{"formula": "Al2Pt", "sg": "I4/mmm, No. 139", "xc": "DFT-r2SCAN", "volume [Å³/atom]": 15, "observed": "Al2Pt (Fm-3m): volume 17.20 Å³/atom (diffraction)"}
{"formula": "TaMo", "sg": "Cmmm", "case": "on the lattice of WMo", "xc": "DFT-PBE", "density of states within about 0.2 eV of the Fermi level [states/eV per atom]": 0.635, "mean Fermi velocity [10⁵ m/s]": 7.160}